compound, space group, case, measured, theory, remark, result
tetragonal Li4NbO4, I4/m, +3% uniaxial strain along [100], -, GGA-PBEsol, -, lattice parameter c 3.244 Å; density 3.197 g/cm3; avg. NN distance rNN 1.929 Å; d_min(Nb–first shell) 1.937 Å; maximum distance from Nb to its first-shell neighbors 1.939 Å; strain averaged over the two transverse directions -0.993 %
rhombohedral AlBi2O6Sc, R3, -, -, MACE-MPA-0 (machine-learned potential), -, Hill shear modulus 50.63 GPa; isotropic Young's modulus in the Voigt–Reuss–Hill (VRH) scheme 128.7 GPa; elastic constant C11 210.1 GPa; elastic constant C12 92.78 GPa; elastic constant C13 30.10 GPa; elastic constant C33 148.8 GPa
tetragonal Ba2In2O5, I4/mmm, -, -, DFT-LDA, doubtful: it includes the strain energy of another functional's geometry, relative energy E_rel (reference: Ima2 structure) 161.5 meV/atom
rhombohedral C5Hf8, R-3m, -, -, SevenNet-l3i5 (machine-learned potential), -, Hill shear modulus 85.69 GPa; isotropic Young's modulus in the Voigt–Reuss–Hill (VRH) scheme 219.4 GPa; elastic constant C11 293.4 GPa; elastic constant C12 109.5 GPa; elastic constant C13 105.0 GPa; elastic constant C33 272.7 GPa
As2Se3, -, isolated sheet, -, GGA-PBEsol, -, avg. NN distance rNN 2.405 Å; vertical height h between the lowest and highest atoms 5.263 Å; cell length a 5.599 Å; b-axis length 8.414 Å; average distance from the Se site to its 2 nearest neighbors 2.422 Å
Cd4SSeTe2, P-42m, -, -, DFT-LDA, -, mh* (harmonic average over directions) 0.113 m0
cubic AlNTi3, Pm-3m, -, -, PET-MAD-S 1.6 (machine-learned potential), -, ΔHf -1.07 eV/atom
orthorhombic Mg7O8Zn, Cmmm, -, -, GGA-PBEsol, -, static dielectric constant ε0 11.2
rhombohedral AgCrS2, R3m, -, -, GGA-PBE, -, Hill shear modulus 28.64 GPa; isotropic Young's modulus in the Voigt–Reuss–Hill (VRH) scheme 76.58 GPa; elastic constant C11 115.2 GPa; elastic constant C12 45.37 GPa; elastic constant C13 59.52 GPa; elastic constant C33 160.0 GPa
tetragonal CaCdF4, P4/mmm, -0.8% biaxial strain in the (100) plane, -, PET-OMAD-S+D3(BJ) (machine-learned potential), -, volume per atom 12.8 Å³/atom
Ga2SbBi, R3m, -, -, GGA-PBEsol, -, volume per atom 30.1 Å³/atom
cubic CuPtTi, F-43m, -, -, MACE-MPA-0 (machine-learned potential), doubtful: the cell is unstable against strain in DFT, elastic constant C11 125.4 GPa; elastic constant C12 136.1 GPa; elastic constant C44 -70.10 GPa
tetragonal O6Pb2TiZr, I4mm, -, -, SevenNet-0 (machine-learned potential), -, volume per atom 14.2 Å³/atom
monoclinic LiO4V2, P21/m, -, "LiO4V2 (Fd-3m): volume = 10.00 Å³/atom (295 K, diffraction)", MACE-MPA-0 (machine-learned potential), -, volume per atom 11.8 Å³/atom
SrFeCO2, P4/mmm, -, -, GGA-PBE, -, ΔHf -0.81 eV/atom
wurtzite CdS, P63mc, -, formation enthalpy = -34.6 kcal/mol (291 K), MACE-MPA-0 (machine-learned potential), doubtful: it includes the strain energy of another functional's geometry, ΔHf -0.64 eV/atom